revPBE run on CaSrHf2O6 (space group Amm2) (remark: doubtful: it includes the strain energy of another functional's geometry) finished: formation energy = -3.11 eV per atom
r2SCAN run on CuAu-ordered GaSb0.5As0.5 finished: volume per atom = 25.7 A^3/atom
CHGNet 0.3.0 (machine-learned potential) run on vacancy-ordered double perovskite cesium hexachloroplatinate, +1.5% biaxial strain in the (001) plane finished: volume per atom = 32.1 A^3/atom [observed: unstrained Cs2PtCl6 (Fm-3m): volume 29.41 Å³/atom (diffraction)]
optB88-vdW run on InGaAlAs3 (space group P3m1) finished: volume per atom = 26.0 A^3/atom
PBE+D3(BJ) run on Hf2ZrS6 (space group P-3m1) finished: static k value = 32.8
PBE run on CoRuSi2 (space group P4mm), at 6 GPa finished: cell length a = 3.051 Å, length of lattice vector c = 5.166 Å, D_calc = 7.462 g/cm³, mean nearest-neighbour distance = 2.319 Å, minimum first-shell coordination distance d_min of Ru = 2.400 Å, distance from Ru to its farthest first-shell neighbor = 3.051 Å
PET-MAD-S 1.6 (machine-learned potential) run on TiWCr2C2 (space group P4mm) finished: volume per atom = 10.8 A^3/atom
EAM (force field) run on MgZr3 (space group Pm-3m) finished: G_H = 33.04 GPa, modulus of elasticity (Hill average) = 89.84 GPa, stiffness matrix element C11 = 128.1 GPa, stiffness matrix element C12 = 95.94 GPa, stiffness matrix element C44 = 53.28 GPa
PET-OMAD-S (machine-learned potential) run on ReO3-type tungsten trioxide, -3% uniaxial strain along [110], other dimensions held finished: lowest q = 0 optical phonon frequency ν_opt (minus sign if imaginary) = -227.9 cm-1
PBEsol run on KFeCl3 (space group Pnma), -0.75% biaxial strain in the (010) plane finished: maximum site-projected spin moment = 3.407 μB, E(ε) − E(0) = 0.676 meV atom⁻¹, mean in-plane stress σ_∥ (positive = tensile) = -0.392 GPa [observed: unstrained KFeCl3 (Pnma): ordered moment 4.1 μB (for Fe, 4.2 K, neutron powder diffraction)]
PBEsol run on WGeSi (space group Cm), +3% uniaxial strain along [010] (remark: doubtful) finished: density of states N(E) averaged over approximately E_F ± 0.2 eV = 0.131 states/eV per atom
PET-OMat-S (machine-learned potential) run on iron palladium (FePd) (space group R-3m) finished: volume per atom = 13.9 A^3/atom